DFT results

Mo2Ru3Al in Cmmm
functional: r²SCAN
volumetric mass density: 10.19 g/cm3
mean nearest-neighbor separation: 2.578 Å
cell parameter a: 4.289 Å
b lattice parameter: 13.31 Å
unit-cell edge length c: 2.981 Å
mean bond length between the Mo site and its 14 nearest neighbours: 2.832 Å

CdSiN2 in R-3m
functional: r²SCAN
volumetric mass density: 4.494 g/cm3
mean nearest-neighbor separation: 1.797 Å
cell parameter a: 3.594 Å
unit-cell edge length c: 16.70 Å
mean bond length between the Si site and its 2 nearest neighbours: 1.599 Å

Hf2RhPt3 in P4mm
functional: r²SCAN
volumetric mass density: 17.08 g/cm3
mean nearest-neighbor separation: 2.772 Å
cell parameter a: 3.377 Å
unit-cell edge length c: 8.911 Å
mean bond length between the Pt site and its 10 nearest neighbours: 2.857 Å

Zr2VRe in R-3m
functional: GGA-PBEsol
volumetric mass density: 9.826 g/cm3
mean nearest-neighbor separation: 2.841 Å
cell parameter a: 4.636 Å
unit-cell edge length c: 11.43 Å
mean bond length between the Re site and its 8 nearest neighbours: 2.845 Å

Be2Zn3S2Te3 in R3m
functional: r²SCAN
volumetric mass density: 4.837 g/cm3
mean nearest-neighbor separation: 2.379 Å
cell parameter a: 4.000 Å
unit-cell edge length c: 49.14 Å
mean bond length between the Be site and its 4 nearest neighbours: 2.416 Å

LaLuNSeF in C2/m
functional: r²SCAN
volumetric mass density: 6.919 g/cm3
mean nearest-neighbor separation: 2.409 Å
cell parameter a: 14.02 Å
b lattice parameter: 3.862 Å
unit-cell edge length c: 10.08 Å
conventional-cell β: 131.5 deg

B11 TiAu in P4/nmm
functional: r²SCAN
volumetric mass density: 12.08 g/cm3
mean nearest-neighbor separation: 2.719 Å
cell parameter a: 3.326 Å
unit-cell edge length c: 6.085 Å
mean bond length between the Ti site and its 12 nearest neighbours: 2.927 Å
observed: a = 3.335, c = 6.028 Å

Ni2PtAl3 in Cmmm
functional: r²SCAN
volumetric mass density: 8.574 g/cm3
mean nearest-neighbor separation: 2.502 Å
cell parameter a: 4.124 Å
b lattice parameter: 12.32 Å
unit-cell edge length c: 3.000 Å
mean bond length between the Pt site and its 14 nearest neighbours: 2.732 Å